Simulation summary

[LDA] MnPbCl6 [R3, rhombohedral]: effective mass of electrons = 1.20 m₀
[r²SCAN] LiTi3S6 [P-3m1] (remark: doubtful: it includes the strain energy of another functional's geometry): formation enthalpy = -1.57 eV atom⁻¹
[SevenNet-l3i5 (machine-learned potential)] rock-salt InSb [Fm-3m], +1.5% biaxial strain in the (001) plane (remark: without LO-TO splitting): top zone-centre optical mode = 61 1/cm; vs lab value: unstrained InSb (zincblende, F-43m): highest zone-centre phonon 179.6 cm⁻¹ (300 K, polarized micro-Raman)
[PBEsol] CaMgAsI [Pmm2, orthorhombic], +2% biaxial strain parallel to (001): length of lattice vector a = 4.588 Å, unit cell dimension b = 4.803 Å, cell length c = 6.554 Å, ρ = 3.060 g/cc, average nearest-neighbor distance = 2.734 Å, d_min(Ca–first shell) = 2.798 Å
[BLYP] aluminum telluride (Al2Te3) [R3, rhombohedral], applied [1-100]–[0001] shear of +1.5%: effective mass of electrons = 0.16 m₀
[PBEsol] La2ZrTiO7 [Cmc2_1, orthorhombic], -1% [100] uniaxial strain: strain-induced change in total energy = 0.741 meV/atom, applied uniaxial stress (σ > 0 for tension) = -1.566 GPa
[LDA] ordered GaSe0.25S0.75, 2D slab: effective mass of electrons = 0.20 m₀
[PBE] NaNiSe2 [C2/c, monoclinic], -1% biaxial strain parallel to (001): DOS within ~0.2 eV of E_F = 0.736 states/eV per atom, strain-induced change in total energy = 0.732 meV/atom, average in-plane normal stress (+ tensile, − compressive) = -0.570 GPa
[PBE0+D3(BJ)-ATM] Sc2TaVO8 [I-4], -1.5% biaxial strain in the (001) plane: theoretical band gap E_g = 4.80 eV
[r²SCAN+D3(BJ)] InGaSe2 [R3m], at 6 GPa: min. optical phonon freq. at Γ (imag. as negative) = 52.79 1/cm
[MACE-MPA-0+D3(BJ) (machine-learned potential)] LuYAl2O6 [Imm2, orthorhombic]: compression modulus = 188 GPa
[LDA] CoTiO2Br2, 2D slab, in-plane uniaxial ε = -2%, ⊥ shortest lattice translation: net magnetization = 0.50 μB per atom